With DFT (r2SCAN), we obtain for Pd3Co2 (space group Cmmm, orthorhombic) (120° spin spiral) a magnetic moment per atom of 0.00 μ_B/atom.
With DFT (r2SCAN), we obtain for CsMg3ZnPAs2 (space group Pmm2, orthorhombic) (under biaxial strain of -1.5% in the (010) plane, other dimensions fixed) a harmonic mean of the directional hole effective masses of 0.439 m0, an optical transition energy (median) of 4.469 eV, a strain energy of 3.343 meV/atom and a direction-averaged in-plane stress σip (positive for tension) of -1.384 GPa.
Calculations on Pt3AuZn4 (space group P4/mmm) with DFT (PBEsol) yield an enthalpy of formation of -0.47 eV/atom.
Calculations on SrO2 (space group I4/mmm, tetragonal) (-2% uniaxial strain parallel to [100]) with hybrid DFT (HSE06) yield a computed minimum direct band gap of 4.596 eV, a strain energy of 2.545 meV/atom and a uniaxial stress (+ tensile, − compressive) of -2.983 GPa.
With MS-PBEl, we obtain for CdGa4Bi4Se (space group R3m, rhombohedral) (at p = 4 GPa) a computed electronic band gap of 0.00 eV.
Calculations on InGa2Al3As6 (space group P3m1, trigonal) with MACE-MPA-0+D3(BJ) (machine-learned potential) yield an average volume per atom of 23.8 Å³/atom.
Calculations on MoRuIrO6 (space group P3m1, trigonal) (ε_biax = -2.4% in the (0001) plane) with DFT (r2SCAN) yield a magnetic moment per atom of 0.24 μ_B/atom.
With GFN1-xTB (tight binding), we obtain for In3GaPAs3 (space group R3m, rhombohedral) (at p = 4 GPa) an average volume per atom of 24.7 Å³/atom.
Calculations on Cu2CdSnTe4 (space group I-42m, tetragonal) (+2% uniaxial strain parallel to [110]) with DFT (r2SCAN) yield a length of lattice vector a of 6.319 Å, a c lattice constant of 12.22 Å, a mass density of 5.912 g/cm^3, a mean nearest-neighbour (NN) spacing of 2.650 Å, a shortest Te nearest-neighbour distance of 2.587 Å and a longest Te bond length in the first coordination shell of 2.856 Å. In experiments on unstrained Cu2CdSnTe4 (stannite, I-42m), a = 6.198, c = 12.256 Å (300 K). In experiments on unstrained Cu2CdSnTe4 (tetragonal, I-42m), the density is 6.1318 g/cm³ (calculated from lattice parameters, X-ray diffraction).
With BEEF-vdW, we obtain for Ta5Rh (space group Cmmm, orthorhombic) an enthalpy of formation of -0.19 eV/atom.
With DFT (PBEsol), we obtain for ordered Mg0.5Cd0.5 (space group P4/mmm, tetragonal) a bulk modulus B of 50 GPa.
With DFT-LDA, we obtain for antiperovskite Cu4N (space group Pm-3m) an enthalpy of formation of 0.20 eV/atom.
Calculations on Pd10InHgSe2 (space group I4/mmm, tetragonal) (ε_biax = -2% in the (001) plane) with DFT (r2SCAN) yield a length of lattice vector a of 5.615 Å, a c lattice constant of 14.56 Å, a mass density of 11.12 g/cm^3, a mean nearest-neighbour (NN) spacing of 2.618 Å, a shortest Pd nearest-neighbour distance of 2.542 Å and a longest Pd bond length in the first coordination shell of 3.175 Å.
Calculations on CsKVF2Br4 (space group I-4m2, tetragonal) with hybrid DFT (HSE06) yield an enthalpy of formation of -2.07 eV/atom.
With DFT (r2SCAN), we obtain for V2Sn (space group I4/mmm, tetragonal) (ε_biax = +3% in the (001) plane) a density of states within about 0.2 eV of the Fermi energy of 0.565 states/eV per atom, a ⟨vF⟩ of 3.336 10⁵ m/s, a strain energy of 20.01 meV/atom and a direction-averaged in-plane stress σip (positive for tension) of 6.598 GPa.
Calculations on USSe (space group Pnma, orthorhombic) (uniaxially strained by +1.5% along [100], zero transverse strain) with DFT (r2SCAN) yield a magnetic moment per atom of 0.67 μ_B/atom. As measured, unstrained USSe (Pnma) has a saturation moment per atom of 0.5 μB (magnetisation).
With BEEF-vdW, we obtain for C2H12B2N2 (space group P21/c, monoclinic) a harmonic mean of the directional hole effective masses of 2.790 m0.
Calculations on C22H24S2 (space group P-1) (at 1 GPa) with HSE06+D3 (remark: doubtful) yield a CBM effective mass of 3.36 m0.
With hybrid DFT (HSE06), we obtain for NaAgTa2N4 (space group P1, triclinic) (at p = 4 GPa) a computed electronic band gap of 2.52 eV.
Calculations on RuRh (space group Pmma, orthorhombic) with BLYP yield a computed electronic band gap of 0.00 eV.
With DFT (r2SCAN), we obtain for Mg3GaN3 (space group P63/mmc, hexagonal) a computed minimum direct band gap of 0.570 eV.
With DFT (r2SCAN), we obtain for MnAl (space group Pm-3m, cubic) (tetrahedral magnetic structure) a density of states within about 0.4 eV of the Fermi energy of 0.465 states/eV per atom and a highest spin magnetic moment among all atomic sites of 3.269 μB. Experimentally, MnAl (τ, P4/mmm) has an ordered moment of 1.94 μB (for Mn).
Calculations on TaCo2 (space group I4/mmm, tetragonal) with DFT (r2SCAN) (remark: doubtful: the cell is unstable against strain in DFT) yield a bulk modulus B of 210 GPa.
Calculations on Hf2VSe6 (space group C2/m) with TASK yield a computed electronic band gap of 0.00 eV.